First-principles data

crystal  symmetry  case  measured  functional  remark  result
RbLiZrF6  P312  on the lattice of RbLiTiF6  -  GGA-PBEsol  -  frequency of the lowest Γ-point optical mode (negative values denote imaginary frequencies) 70.96 cm^-1; mean electronic dielectric constant ε∞ 2.094; directionally averaged long-wavelength refractive index 1.447; optical birefringence (extraordinary minus ordinary) -0.017
MoN  P6_3/mmc  -0.75% uniaxial strain along [0001]  unstrained MoN (P63mc): volume = 10.01 Å³/atom (diffraction)  AM05  -  volume 9.7 Å³/atom
LaTaSe4  Cmc2_1  -  -  HSE  -  computed Eg 0.58 eV
Sc2MoAl2Ga  C2/m  +5.4% shear strain between [010] and [100]  -  HSE  without LO-TO splitting  top zone-centre optical mode 434 cm^-1
ordered BiSeI0.5Br0.5  Pm  +2.4% uniaxial strain along [001]  -  HSE06+D3  -  computed minimum vertical band gap 2.226 eV; E_strain 1.893 meV atom⁻¹; applied uniaxial stress (σ > 0 for tension) 0.685 GPa
TaPd  Pmma  -  -  HSE  -  E_form -0.30 eV/atom
WMoRhAl9  P312  -  -  GGA-PBEsol  -  K0 144 GPa
ordered Cd0.6Hg0.4Se0.4Te0.6  R3m  -  -  GGA-PBEsol  -  C44 12.37 GPa; Poisson's ratio (Hill) 0.357; polycrystalline longitudinal elastic wave velocity vl 3.090 km/s; aggregate shear-wave velocity VS 1.456 km/s; θD^el 154.0 K
TiNbAu  P4/nmm  at 8 GPa  -  r²SCAN  -  a 3.282 Å; c 9.170 Å; crystallographic density Dx 11.36 g/cm^3; average nearest-neighbor distance 2.726 Å; shortest Nb nearest-neighbour distance 2.763 Å; largest Nb–ligand distance in the first coordination shell 3.282 Å
Nb5Mo3  P4/mmm  +2% biaxial strain in the (100) plane, other dimensions held  -  r²SCAN  -  electronic density of states near the Fermi level (within about 0.2 eV) 0.850 states/eV per atom; E_strain 20.30 meV atom⁻¹; average in-plane normal stress (+ tensile, − compressive) 8.889 GPa
ZrIrZnIn  F-43m  -  -  MACE-MPA-0 (machine-learned potential)  -  E_form -0.43 eV/atom
AgCdSn  I4mm  -  -  PBEsol+SOC  -  computed Eg 0.00 eV
Ta3Pd  Pm-3n  -  -  RPA@r2SCAN  -  E_form -0.16 eV/atom
NiAuAgIn  I-4m2  -  -  MACE-MPA-0 (machine-learned potential)  -  E_form -0.02 eV/atom
Mg2Cd5STe6  R3m  +2.4% biaxial strain in the (0001) plane, other dimensions held  -  r²SCAN  -  computed Eg 0.88 eV
Y4InAl2N7  R3m  -  -  PET-MAD-S 1.6 (machine-learned potential)  -  volume 12.5 Å³/atom